When NbPS [Immm] is calculated with HSE06, the computed band gap is 0.00 eV. Experiment gives NbPS (Immm) a band gap of 0 eV (a metal, no gap). We ran HSE06 on Na2CdS2 [P2/m] and found that its computed band gap is 2.52 eV. We ran r²SCAN+rVV10 on Cs2TlTaS4 [P21212] and found that its computed band gap is 2.83 eV. We ran HSE06 on ScGeBO5 [C2/c] and found that its computed band gap is 6.09 eV. We ran HSE06 on InPaO4 [I41/amd] and found that its computed band gap is 3.88 eV. We ran DD-RSH-CAM with spin-orbit coupling on TlAlO2 [P213] and found that its computed band gap is 4.19 eV. We ran PBE on mercury selenide (HgSe) [Pnma] and found that its computed band gap is 1.31 eV. Experiment gives HgSe (F-43m) a band gap of 0.0 eV (zero-gap material). When germanium arsenide (GeAs) [R3m] is calculated with optB86b-vdW, the computed band gap is 0.00 eV. In the lab, GeAs (monoclinic layered, C2/m) shows a band gap of 0.8 eV (single crystal, 77 K, scanning tunnelling spectroscopy). When double perovskite Cs2NaLuCl6 (start: HSE06) is calculated with GW (G₀W₀@HSE06), the computed band gap is 8.77 eV. We ran HSE06 on Li4VO4F [P-1] and found that its computed band gap is 5.68 eV. When PbFeU6O16 [Fm-3m] is calculated with r²SCAN+U+rVV10, the computed band gap is 0.00 eV. We ran PBE on BaPO3 [P63mc] and found that its computed band gap is 4.77 eV.